{"formula": "scandium tin nitride Sc2SnN", "sg": "R-3m, rhombohedral", "xc": "PBEsol", "volume [Å³/atom]": 16.6}
{"formula": "V2MoTe6", "sg": "C2/m", "case": "-2.25% uniaxial strain along [010]", "xc": "LDA", "volume [Å³/atom]": 23.7}
{"formula": "In3Al2As4Sb", "sg": "R3m", "xc": "r2SCAN+SOC", "volume [Å³/atom]": 27.4}
{"formula": "intermetallic LaScNi2Sn2", "sg": "P-3m1, trigonal", "xc": "r2SCAN", "volume [Å³/atom]": 20.9}
{"formula": "CsRbLiAlH6", "sg": "P3m1, trigonal", "xc": "PBEsol", "volume [Å³/atom]": 14.9}
{"formula": "LaSc2Br3At6", "sg": "Cm", "xc": "BEEF-vdW", "volume [Å³/atom]": 43.6}
{"formula": "In2BAlSb4", "sg": "Pm, monoclinic", "xc": "r2SCAN", "volume [Å³/atom]": 29.2}
{"formula": "ordered Hg0.25Cd0.75Te", "sg": "Pmm2, orthorhombic", "xc": "r2SCAN", "volume [Å³/atom]": 35.3}
{"formula": "coloradoite (HgTe)", "xc": "WC", "volume [Å³/atom]": 33.7, "measured": "volume 33.50 Å³/atom (diffraction)"}
{"formula": "Cd4SnGeO8", "sg": "C2/m", "case": "+1% biaxial strain in the (010) plane", "xc": "r2SCAN+D3(BJ)", "volume [Å³/atom]": 13.3}
{"formula": "intermetallic W2Ni", "sg": "I4/mcm, tetragonal", "xc": "HISS", "volume [Å³/atom]": 13.8}
{"formula": "InGeSb2", "sg": "R-3m, rhombohedral", "xc": "r2SCAN", "volume [Å³/atom]": 26.1}
{"formula": "ordered Mg0.75Zn0.25ZrBi", "sg": "I4mm, tetragonal", "xc": "HSE06", "volume [Å³/atom]": 23.9}
{"formula": "intermetallic ZnYScAl", "sg": "F-43m, cubic", "xc": "r2SCAN", "volume [Å³/atom]": 21.0}
{"formula": "MnFeO2", "sg": "P4/mmm", "xc": "vdW-DF-cx", "volume [Å³/atom]": 11.0}
{"formula": "NSe", "sg": "C2/c", "xc": "rVV10", "volume [Å³/atom]": 18.7}
{"formula": "YN", "sg": "P63/mmc", "xc": "LDA", "volume [Å³/atom]": 16.3, "measured": "YN (Fm-3m): volume 14.50 Å³/atom (diffraction)"}
{"formula": "zirconium oxide Zr2O", "sg": "P-3m1, trigonal", "xc": "PBEsol", "volume [Å³/atom]": 15.7}
{"formula": "ilmenite-type ZnSiO3", "sg": "R-3", "xc": "r2SCAN", "volume [Å³/atom]": 9.0, "measured": "ZnSiO3 (C2/c): volume 11.05 Å³/atom (diffraction)"}
{"formula": "intermetallic VW3", "sg": "Immm, orthorhombic", "xc": "MACE-MPA-0 (machine-learned potential)", "volume [Å³/atom]": 15.5}
{"formula": "ordered RbAuSe0.5Te0.25S0.25", "sg": "Imm2, orthorhombic", "xc": "HSE06", "volume [Å³/atom]": 35.3}
{"formula": "L21 FeCo2In", "xc": "TM", "volume [Å³/atom]": 12.8, "measured": "volume 11.67 Å³/atom (diffraction)"}
{"formula": "intermetallic LaPt5", "sg": "P6/mmm, hexagonal", "xc": "MACE-MPA-0 (machine-learned potential)", "volume [Å³/atom]": 19.1, "measured": "volume 18.42 Å³/atom (diffraction)"}
{"formula": "SnGe4Si", "sg": "Imm2", "case": "at 3 GPa", "xc": "optB88-vdW", "volume [Å³/atom]": 24.4}
{"formula": "InGa2AlN2As2", "sg": "Pm", "xc": "HISS", "volume [Å³/atom]": 17.0}
{"formula": "niobium lead silicide Nb10PbSi", "sg": "C2/m, monoclinic", "xc": "HSE12s", "volume [Å³/atom]": 17.9}
{"formula": "Li3PSe4", "sg": "P-43m", "xc": "SCAN+rVV10", "volume [Å³/atom]": 29.8}
{"formula": "calcium tungsten sulfide CaWS4", "sg": "I41/a, tetragonal", "xc": "PBEsol", "volume [Å³/atom]": 23.3}
{"formula": "La6InAgZn4", "sg": "I4/mmm", "case": "+2.4% uniaxial strain along [001]", "xc": "r2SCAN", "volume [Å³/atom]": 27.6}
{"formula": "manganese aluminum germanide Mn2AlGe", "sg": "I4mm, tetragonal", "case": "uniaxially strained by +2% along [110]", "xc": "AM05", "volume [Å³/atom]": 13.3}
{"formula": "barium strontium oxide BaSr2O3", "sg": "Cmcm, orthorhombic", "xc": "LDA", "volume [Å³/atom]": 17.1}
{"formula": "intermetallic ZnRhIn2", "sg": "P4/mmm, tetragonal", "xc": "LDA", "volume [Å³/atom]": 16.8}